| crystal | space group | case | method | remark | result | expt. |
|---|---|---|---|---|---|---|
| tetragonal Y$_{3}$Ru$_{2}$Ag | #123 | - | PET-OMAD-S (machine-learned potential) | - | largest normal-mode wavenumber at the simulation cell's Brillouin-zone center 209.0 cm-1 | - |
| orthorhombic GdIr$_{3}$Pt$_{2}$ | #65 | - | HSE06 hybrid DFT | - | atomic volume 17.4 Å^3/atom | - |
| orthorhombic Ti$_{2}$Ni$_{2}$Si | #71 | - | PET-OMat-S (machine-learned potential) | without LO-TO splitting | highest Γ-point phonon frequency 450 cm-1 | - |
| Zr4AlGa | I422 | - | TM | - | DOS near E$_{F}$ (about ±0.2 eV) 1.079 states/eV per atom | - |
| tetragonal TiMoZn$_{4}$ | #123 | - | MACE-MPA-0 (machine-learned potential) | doubtful: it relaxed to a cell whose proportions differ from the given one's by over 8% | ΔE$_{f}$ -0.04 eV atom⁻¹ | - |
| Cd3Hg2Se5 | R3m | +1% biaxial strain in the (10-10) plane, other dimensions held | PET-OMat-S (machine-learned potential) | - | energy relative to the unstrained structure 1.821 meV atom⁻¹; average in-plane normal stress (+ tensile, − compressive) 0.935 GPa | - |
| trigonal KHf$_{2}$N$_{3}$ | #164 | - | DFT-LDA | - | conduction-band effective mass 0.53 m_e | - |
| 3R-MoSe$_{2}$ | - | - | PET-OMAD-S+D3(BJ) (machine-learned potential) | - | atomic volume 18.6 Å^3/atom | - |
| monoclinic KNa$_{2}$PO$_{3}$S | #8 | -1.5% biaxial strain parallel to (001) | r2SCAN meta-GGA | - | atomic volume 16.1 Å^3/atom | - |
| orthorhombic BaSrBeAs$_{2}$ | #36 | - | HSE06 hybrid DFT | - | lowest optical phonon frequency at Γ (imaginary shown as negative) 48.91 cm-1 | - |
| tetragonal HfSnS$_{4}$ | #82 | - | r2SCAN+rVV10 | - | conduction-band effective mass 0.61 m_e | - |
| orthorhombic GaO | #71 | under 2 GPa | r2SCAN meta-GGA | - | atomic volume 13.2 Å^3/atom | - |
| orthorhombic CaYCuSe$_{3}$ | #63 | - | PET-OMat-S (machine-learned potential) | without LO-TO splitting | highest Γ-point phonon frequency 208 cm-1 | - |
| tetragonal Zn$_{4}$SSe$_{2}$Te | #121 | - | HSE06 hybrid DFT | - | computed smallest direct gap 2.411 eV | - |
| orthorhombic InGaB$_{2}$P$_{4}$ | #38 | - | vdW-DF-C09 | - | DOS near E$_{F}$ (about ±0.2 eV) 0.017 states/eV per atom | - |
| orthorhombic TaIr | #62 | - | DFT (PBEsol) | - | incompressibility 263 GPa | - |
| cubic Ba$_{2}$CdH$_{6}$ | #225 | - | optB88-vdW | - | atomic volume 15.2 Å^3/atom | - |
| CaBiAsO6 | P312 | -1% biaxial strain in the (11-20) plane | DFT (PBEsol) | without LO-TO splitting | highest Γ-point phonon frequency 646 cm-1 | - |
| cubic IrNiCuAl | #216 | - | HSE06 hybrid DFT | - | incompressibility 210 GPa | - |
| tetragonal LuTiAl$_{6}$ | #123 | - | AM05 | - | atomic volume 16.6 Å^3/atom | - |
| monoclinic GeSeH$_{2}$ | #8 | - | HSE06 hybrid DFT | - | computed electronic band gap 2.79 eV | - |
| tetragonal CaO | #136 | - | DFT (PBEsol) | without LO-TO splitting | highest Γ-point phonon frequency 487 cm-1 | CaO (Fm-3m): highest zone-centre phonon 311 cm⁻¹ |
| trigonal TiSb$_{2}$O$_{6}$F$_{2}$ | #147 | - | r2SCAN meta-GGA | - | one-third of the trace of the high-frequency dielectric tensor 3.422; directionally averaged long-wavelength refractive index 1.850; n$_{e}$ − n$_{o}$ -0.287 | - |
| orthorhombic Sr$_{2}$PtZn | #38 | - | DFT-LDA | - | atomic volume 26.5 Å^3/atom | - |